Simulation summary

With PBEsol+SOC, we obtain for MnWP2 (P63/mmc) a density of states within about 0.2 eV of the Fermi level of 0.496 states/eV per atom, a largest spin moment on one atom of 1.604 μB and a largest orbital moment on one atom, in size of 0.014 μB. With r²SCAN, we obtain for Mo1 Pt8 V1 (P4/m) a density of states within about 0.2 eV of the Fermi level of 1.043 states/eV per atom, a shear modulus (Hill average) of 106.4 GPa, a Young's modulus (Hill average) of 283.0 GPa, an elastic constant C11 of 404.1 GPa, an elastic constant C12 of 195.9 GPa and an elastic constant C13 of 226.9 GPa. With LDA, we obtain for Sr2Cu3O5 (Cmmm) a density of states within about 0.2 eV of the Fermi level of 0.319 states/eV per atom. With PBEsol, we obtain for Cu3 Ir1 Ta4 (Pmmm) (+0.75% uniaxial strain along [010]) a density of states within about 0.2 eV of the Fermi level of 0.732 states/eV per atom, an energy relative to the unstrained cell of 0.237 meV/atom and a uniaxial stress, positive in tension of 0.788 GPa. Calculations on A15 Nb3Si (Pm-3n) (+2.4% uniaxial strain along [001], other dimensions held) with PBEsol yield a density of states within about 0.2 eV of the Fermi level of 1.292 states/eV per atom and a uniaxial stress, positive in tension of 6.748 GPa. Calculations on Ba1 Ir1 O2 (Cmcm) with HSE06 yield a density of states within about 0.2 eV of the Fermi level of 0.354 states/eV per atom. Calculations on Ni4SiGe3 (Pm) with LDA yield a density of states within about 0.2 eV of the Fermi level of 0.261 states/eV per atom. With PBEsol, we obtain for Ag1 Ru5 W4 (C2/m) (on the lattice of Nb4Ru5Ag) a density of states within about 0.2 eV of the Fermi level of 0.761 states/eV per atom. Calculations on Ag2 Cu4 Ni1 (R3m) (at 5 GPa) with r²SCAN yield a density of states within about 0.2 eV of the Fermi level of 0.391 states/eV per atom, a spin polarisation near the Fermi level of -24.09 % and a largest spin moment on one atom of 0.484 μB. Calculations on HfTe (P4/nmm) (+3.6% biaxial strain in the (001) plane, other dimensions held) with r2SCAN+D3(BJ) yield a density of states within about 0.2 eV of the Fermi level of 0.587 states/eV per atom, an energy relative to the unstrained cell of 45.29 meV/atom and a mean in-plane stress, positive in tension of 7.543 GPa. Calculations on Au5 Ir3 (P4/mmm) with PBEsol yield a density of states within about 0.2 eV of the Fermi level of 1.253 states/eV per atom. With r2SCAN+SOC, we obtain for TiMn2Ga (Fm-3m) (remark: doubtful) a density of states within about 0.2 eV of the Fermi level of 0.694 states/eV per atom, a largest spin moment on one atom of 3.248 μB and a largest orbital moment on one atom, in size of 0.014 μB. With WC, we obtain for Sn1 Ti3 (Pm-3m) (+1.6% biaxial strain in the (001) plane, other dimensions held) (remark: doubtful: the average over energy may be far from the value at the Fermi level itself, and can even change the other way) a density of states within about 0.2 eV of the Fermi level of 1.528 states/eV per atom. With PBEsol, we obtain for Ta7 V1 (Pmmm) (+1.6% biaxial strain in the (100) plane, other dimensions held) a density of states within about 0.2 eV of the Fermi level of 1.443 states/eV per atom, an energy relative to the unstrained cell of 11.35 meV/atom and a mean in-plane stress, positive in tension of 6.615 GPa. With MS-PBEl, we obtain for Cu2 Sb2 Sn1 Sr1 (P-3m1) a density of states within about 0.2 eV of the Fermi level of 0.184 states/eV per atom. With PBEsol, we obtain for Sr3Cd4Si2 (C2/m) a density of states within about 0.2 eV of the Fermi level of 0.364 states/eV per atom. Calculations on Cs3 O4 Rh1 (I4/mmm) with vdW-DF2 yield a density of states within about 0.2 eV of the Fermi level of 0.444 states/eV per atom, a spin polarisation near the Fermi level of 99.59 % and a largest spin moment on one atom of 0.915 μB. Calculations on Co3Zn2B2 (Cmmm) with PBEsol yield a density of states within about 0.2 eV of the Fermi level of 0.763 states/eV per atom, a spin polarisation near the Fermi level of -33.47 %, a shear modulus (Hill average) of 74.88 GPa, a Young's modulus (Hill average) of 198.1 GPa, a largest spin moment on one atom of 0.851 μB and a Poisson's ratio (Hill average) of 0.323. With LDA (VWN), we obtain for B3 Re1 U1 (P6_3/mmc) a density of states within about 0.2 eV of the Fermi level of 0.716 states/eV per atom. Calculations on rock-salt uranium antimonide with AM05+SOC yield a density of states within about 0.2 eV of the Fermi level of 3.346 states/eV per atom, a largest spin moment on one atom of 1.863 μB and a largest orbital moment on one atom, in size of 3.269 μB. Experiment gives USb (Fm-3m) an ordered moment of 2.85 μB (for U). With LDA, we obtain for Co1 Fe5 Ni2 Pd2 (P4/mmm) a density of states within about 0.2 eV of the Fermi level of 0.976 states/eV per atom, a spin polarisation near the Fermi level of -51.58 % and a largest spin moment on one atom of 2.749 μB. With rVV10, we obtain for Hf1 Nb1 Se2 Te2 (P3m1) a density of states within about 0.2 eV of the Fermi level of 0.582 states/eV per atom. With r2SCAN-L, we obtain for Pb1 V2 (I4/mmm) a density of states within about 0.2 eV of the Fermi level of 0.693 states/eV per atom and a mean Fermi velocity of 2.843 10⁵ m/s. With r2SCAN+SOC, we obtain for Ca1 Rh3 Si2 (P6/mmm) a density of states within about 0.2 eV of the Fermi level of 0.278 states/eV per atom. Calculations on SrCaSn4 (P2/m) with WC (remark: doubtful) yield a density of states within about 0.2 eV of the Fermi level of 0.139 states/eV per atom. Calculations on ZrVS3Se (Pm) (+0.75% uniaxial strain along [010]) with MS-B86bl yield a density of states within about 0.2 eV of the Fermi level of 0.307 states/eV per atom, a spin polarisation near the Fermi level of 76.20 % and a largest spin moment on one atom of 1.305 μB. With HSE06, we obtain for Ag2 Nb1 (Immm) a density of states within about 0.2 eV of the Fermi level of 0.294 states/eV per atom. Calculations on quaternary Heusler CrFeCoGe (F-43m) with LDA yield a density of states within about 0.2 eV of the Fermi level of 0.780 states/eV per atom, a mean Fermi velocity of 1.354 10⁵ m/s, a spin polarisation near the Fermi level of 97.22 %, a shear modulus (Hill average) of 64.47 GPa, a Young's modulus (Hill average) of 178.8 GPa and an elastic constant C11 of 287.4 GPa. Calculations on 1T''-vanadium ditelluride (+1.8% shear strain between [100] and [010]) with LDA yield a density of states within about 0.2 eV of the Fermi level of 0.605 states/eV per atom. Calculations on Fe2 Ga2 Te5 (P-3m1) with r2SCAN+rVV10 (remark: not the ground state) yield a density of states within about 0.2 eV of the Fermi level of 0.675 states/eV per atom, a spin polarisation near the Fermi level of -63.20 % and a largest spin moment on one atom of 3.353 μB. Calculations on Co1 Cs1 O2 (Fd-3m) with r2SCAN+rVV10 yield a density of states within about 0.2 eV of the Fermi level of 0.262 states/eV per atom, a spin polarisation near the Fermi level of -97.34 % and a largest spin moment on one atom of 2.905 μB. As measured, Co1 Cs1 O2 (Cmce) has an ordered moment of 2.628 μB (for Co, 300 K, neutron powder diffraction). Calculations on Co2 Ir1 Nb1 (Amm2) with PBEsol yield a density of states within about 0.2 eV of the Fermi level of 0.789 states/eV per atom.